Computed values

## MAX-phase Ti$_2$AlN
r2SCAN meta-GGA results
cell length a: 2.978 Å
lattice constant c: 13.61 Å
density: 4.345 g/cm3
mean distance to the closest neighbouring atom: 2.263 Å
experimental value: a = 2.989, c = 13.614 Å (powder), density 4.29 g/cm³ (hexagonal H phase, calculated from lattice parameters)

## Hg$_3$ZnSTe$_3$ (R3m, #160), +2.4% biaxial strain in the (11-20) plane, other dimensions held
SevenNet-0 (machine-learned potential) results
strain energy E$_s$: 7.526 meV/atom
avg. in-plane stress (+ = tension): 1.683 GPa

## Pb2Mg2STe2Se (Amm2)
r2SCAN meta-GGA results
formation energy from the elements: -0.9 eV atom⁻¹

## CuAu-I ordered InGaAs$_2$ (P$\bar{4}$m2, #115), +1% uniaxial strain along [001]
DFT (PBEsol) results
min. optical phonon freq. at Γ (imag. as negative): 58.34 cm-1
average κ$_L$ at room temperature: 17.93 W/(m K)
lattice contribution to the thermal conductivity normal to the c axis at room temperature: 18.21 W/(m K)
κ$_L$ along the c axis at room temperature: 17.36 W/(m K)
average lattice thermal conductivity of the isotopically pure crystal at room temperature: 18.01 W/(m K)
experimental value: unstrained In0.5Ga0.5As (alloy, F-43m): thermal conductivity 0.05 W/(cm K) (polycrystal, lattice part, minimum of the alloy series)